Simulation summary

Experiment gives Hf3N4 (I-43d) a volume of 10.75 Å³/atom (diffraction). BEEF-vdW predicts that c-hafnium(IV) nitride has a volume of 10.9 Å³/atom. As measured, Hg3AsS4Br (P63mc) has a band gap of 2.43 eV (optical absorption). r2SCANh predicts that Hg3AsS4Br [No. 186] has a calculated band gap of 2.39 eV. PBE gives RbY(TeO3)2 [Pnma] a formation energy from the elements of -1.87 eV atom⁻¹. HSE06, corrected for spin-orbit coupling predicts that W2BiEuO9 [No. 62] has a calculated band gap of 2.82 eV. Experimentally, PbBr2 (Pnma) has a volume of 30.34 Å³/atom (diffraction). MS2 gives cotunnite-type lead(II) bromide a volume of 31.0 Å³/atom. r2SCAN+D3 gives FeI2 [P-3m1] (remark: D3 may have made this false) a volume of 31.6 Å³/atom. Experimentally, InF3 (R-3c) has a band gap of 8.2 eV. GLLB-SC gives InF3 [R-3c] (on the r2SCAN structure) a calculated smallest valence-to-conduction band separation at the same k-point of 7.93 eV. In experiments on RhLa (Cmcm), the formation enthalpy is -113 kJ/mol (298 K, high temperature calorimetry). vdW-DF2 predicts that RhLa [No. 63] has a formation energy from the elements of -0.92 eV atom⁻¹.